DFT results

SrCu2O2 in I41/amd / DFT-HSE06 / theoretical energy band gap 3.23 eV; vs measured: optical gap 3.34 eV (at an unstated temperature, by spectroscopic ellipsometry, on a polycrystal)
La5Sn2Te2 in Cmce / DFT-r2SCAN / volume 33.3 Å3/atom
ThRu3B2 in P6/mmm, (20-21) surface / DFT-r2SCAN / work function Φ 3.71 eV
BiMg4Al3Cr4S16 in P2/m, (110) surface / DFT-r2SCAN (remark: may be polar) / surface energy 0.74 J m-2
Nb4N5 in I4/m, (001) surface / RPBE / RPBE ΔE_ads(*H) 0.02 eV
NaBi5Nb4O18 in Cm / DFT-r2SCAN / theoretical energy band gap 3.22 eV; vs measured: Na0.5Bi2.5Nb2O9 (alloy, Aurivillius, Cmc21): optical gap 3.46 eV (ceramic, 298 K, Tauc-Lorentz gap, spectroscopic ellipsometry)
BiSc3Te2 in Immm / DFT-r2SCAN / theoretical energy band gap 0.00 eV
CaPtP in I41md / DFT-r2SCAN / rigidity modulus 44 GPa / elastic modulus (E) 115 GPa
NbCuGe in P4/nmm / DFT-r2SCAN / formation energy from the elements -0.35 eV/atom
Ag4CrIr3(SO4)8 in P-1 / r2SCANh / theoretical density 5.05 g/cc / formation energy ΔE_cp relative to the most competing phases 0 meV per atom
K2HgSnTe4 in I-42m / the study of doping limits (r2SCAN+rVV10, against HSE06's band edges) / n-type Fermi-level limit below E_C -0.49 eV / E_pin(p-type) − E_VBM 0.25 eV
BaLaCuTe3 in Pnma, (001) surface / the study of adsorption in HSE06+D4 (starting from r2SCAN+rVV10's structures) / HSE06-D4 E_ad of O 1.48 eV / HSE06-D4 E_ad of S 0.02 eV / difference in adsorption energies ΔE_ads(O) − ΔE_ads(S) from D4-corrected HSE06 1.461 eV
CuSn12Si16As3 in P1 / DFT-r2SCAN / volume 25.3 Å3/atom
Ti4InN in Cmcm, (110) surface / DFT-r2SCAN / work function Φ 4.04 eV
RaSr23Zr4O32 in Cmmm / DFT-r2SCAN / formation energy from the elements -3.14 eV/atom
Lu2O2(O2) in C2/m, (11-1) surface, slab: large / the study of adsorption in HSE06+D4 (starting from r2SCAN's structures) / E_ads of OH (HSE06+D4) 1.59 eV